Computed values

Experiment gives NaCl·2H2O (P21/c) a volume of 11.84 Å³/atom (150 K, diffraction). According to r²SCAN+rVV10, monoclinic NaCl·2H₂O in P2₁/c has a volume of 11.4 Å³ per atom.

According to r2SCAN, monoclinic Mg₂AgGa₂ in C2/m has a volume of 18.8 Å³ per atom.

At the r2SCAN level, tetragonal LaYAuZn in P4mm shows a volume of 24.6 Å³ per atom.

At the r2SCAN level, hexagonal Y₁₀FeAl₃ in P6₃/mmc shows a volume of 27.4 Å³ per atom.

At the r2SCAN level, orthorhombic YAu₄Si₂ in Cmmm shows a volume of 18.2 Å³ per atom.

At the r2SCAN level, orthorhombic Sc₃Pt₅ in Cmmm shows a volume of 16.7 Å³ per atom.

At the r2SCAN level, tetragonal Ra₂CuScO₄ in P4/mmm shows a volume of 17.6 Å³ per atom.

At the r²SCAN+U level, monoclinic Ag₅Cu₂F₁₂ in Cm shows a volume of 13.4 Å³ per atom.

At the r²SCAN+rVV10 level, cubic CsK₂As in Fm-3m shows a volume of 34.2 Å³ per atom.

At the r2SCAN level, tetragonal Nb₃Rh₂Pt in P4/mmm shows a volume of 15.8 Å³ per atom.

At the r2SCAN level, orthorhombic RhIr₂Al₈ in Immm shows a volume of 14.9 Å³ per atom.

At the r2SCAN level, MnCoRuSb in F-43m shows a volume of 14.3 Å³ per atom.

According to r2SCAN, monoclinic Zn₂Ga₃ in C2/m has a volume of 16.5 Å³ per atom.

According to r²SCAN+rVV10, RbTmSnBr6 in P312 has a volume of 37.6 Å³ per atom.

At the r²SCAN+rVV10 level, orthorhombic K₅SiP₃ in Pnma shows a volume of 29.5 Å³ per atom.

At the r2SCAN level, orthorhombic La₂RhSi in Amm2 shows a volume of 25.1 Å³ per atom.

At the r2SCAN level, tetragonal Ir₂TaGa in P4/mmm shows a volume of 14.8 Å³ per atom.

At the r2SCAN level, tetragonal Ba₂Au₃ZnSn₄ in P-4m2 shows a volume of 26.1 Å³ per atom.

At the r2SCAN level, orthorhombic SrAu₂In₄ in Cmmm shows a volume of 25.0 Å³ per atom.

At the r²SCAN+rVV10 level, monoclinic C₇H₇ClCuN in P2₁/c shows a volume of 10.7 Å³ per atom.

At the r2SCAN level, tetragonal ZrPt₅Si in P4/mmm shows a volume of 15.9 Å³ per atom.

At the r²SCAN+rVV10 level, C10H10N6 in P-1 shows a volume of 9.4 Å³ per atom.

At the r²SCAN+rVV10 level, monoclinic Rb₄HgBr₇ in C2/m shows a volume of 38.2 Å³ per atom.

At the r2SCAN level, Ti6IrAu in Pm-3 shows a volume of 16.1 Å³ per atom.

At the r2SCAN level, tetragonal ZrMo₂Al₄ in I4/mmm shows a volume of 16.4 Å³ per atom.

When K2Cu3P4O12F4 (P21/c) is measured, the volume is 12.69 Å³/atom (120 K, diffraction). According to r²SCAN+U, monoclinic K₂Cu₃P₄O₁₂F₄ in P2₁/c has a volume of 12.8 Å³ per atom.

According to r²SCAN+rVV10, monoclinic Rb₃Ca₂US₆ in C2/m has a volume of 27.4 Å³ per atom.

As measured, MgO (Fm-3m) has a volume of 9.35 Å³/atom (300 K, diffraction). At the r2SCAN level, wurtzite magnesia in P6₃mc shows a volume of 11.8 Å³ per atom.

At the r2SCAN level, Ba2AgZn4Al3 in P-4m2 shows a volume of 22.7 Å³ per atom.

At the r2SCAN level, Ca3Nd2UN6 in C2/m shows a volume of 15.7 Å³ per atom.

According to r²SCAN+rVV10, cubic Na₆ZnBr₈ in Fm-3m has a volume of 26.6 Å³ per atom.

At the r2SCAN level, cubic Mn₃Fe₈Si₅ in Pm-3m shows a volume of 10.6 Å³ per atom.